ThNCl (P4/nmm): calculated and measured properties

Lattice constant a
- calculated, hybrid DFT (HSE06): 4.079 Å
- calculated, DFT (r2SCAN): 4.089 Å
- expt.: 4.097 Å
- expt.: 4.095 Å (X-ray diffraction)

Band gap
- calculated, HSE06+D3: 3.49 eV
- calculated, r2SCAN+rVV10: 2.71 eV
- calculated, TASK: 3.38 eV
- calculated, DD-r2SCANH with spin-orbit coupling: 4.10 eV
- calculated, HSE12+SOC: 4.06 eV
- calculated, hybrid DFT (HSE06): 3.62 eV
- calculated, LDA+SOC: 2.35 eV
- calculated, DFT (r2SCAN): 2.82 eV
- calculated, vdW-DF-cx: 2.29 eV
- calculated, LAK: 3.03 eV
- calculated, rev-vdW-DF2: 2.32 eV
- calculated, HSEsol: 3.55 eV
- calculated, DFT-LDA: 2.36 eV
- calculated, DFT (PBEsol): 2.25 eV
- expt.: 3.79 eV (UV-vis diffuse reflectance)

Lattice constant c
- calculated, DFT (r2SCAN): 7.01 Å
- calculated, hybrid DFT (HSE06): 6.985 Å
- expt.: 6.895 Å (PbFCl type)
- expt.: 6.901 Å (X-ray diffraction)